Computed values

compound  symmetry  case  expt.  method  result
rhombohedral Nb3HfO6  R-3  -  -  r2SCAN  calculated smallest direct gap 1.488 eV
rhombohedral ScGe3O6H3  R3m  -  -  B3LYP  calculated smallest direct gap 3.831 eV
rhombohedral In7Te10  R32  pressure: 1.5 GPa  -  r2SCAN  calculated smallest direct gap 1.388 eV
trigonal AlCsAsH  P3m1  under biaxial strain of +2.4% in the (0001) plane  -  GW (G0W0 from PBE)  calculated smallest direct gap 2.354 eV
rhombohedral Ta3HfO6  R-3  -  -  HSE06  calculated smallest direct gap 2.245 eV
LiN3  R-3m  -  -  HSE06  calculated smallest direct gap 5.458 eV; hole mass (harmonic mean over directions) 1.891 m_e
C3H7NO2Se  P212121  on the lattice of C3H7NO2S  -  rVV10  calculated smallest direct gap 3.970 eV
β-CuRbC2  -  -  -  PBEsol  calculated smallest direct gap 1.871 eV
PbZrO3  R-3  +1.5% uniaxial strain along [0001]  -  N12-SX  calculated smallest direct gap 4.889 eV
hexagonal Al2CaAs2  P63/mmc  in the CaTl2As2 lattice  -  HSE03  calculated smallest direct gap 0.205 eV
orthorhombic C2H6Br5SeTa  Cmc21  in the C2H6Cl5SeTa lattice  -  HSE06+D3(BJ)  calculated smallest direct gap 2.821 eV
triclinic C26H10N4O4  P-1  -  -  HSE06+D3(BJ)  calculated smallest direct gap 0.773 eV
pyrite-type GeN2  -  uniaxially strained by -1% along [111]  -  HSE06  calculated smallest direct gap 4.680 eV; median energy of the optical transitions 10.44 eV; energy relative to the unstrained cell 1.831 meV/atom; uniaxial stress, positive in tension -6.560 GPa
MgSc2S4  R-3m  +5.4% shear strain between [11-20] and [1-100]  unstrained MgSc2S4 (Fd-3m): band gap 3.0 eV (powder, 300 K, optical)  HSE06+D3(BJ)  calculated smallest direct gap 3.111 eV; hole mass (harmonic mean over directions) 1.176 m_e
trigonal MoY2Ba3O9  P-3m1  -  -  HSE06  calculated smallest direct gap 3.374 eV
Rb2PbBr4  C2/m  -  -  M05-2X  calculated smallest direct gap 6.410 eV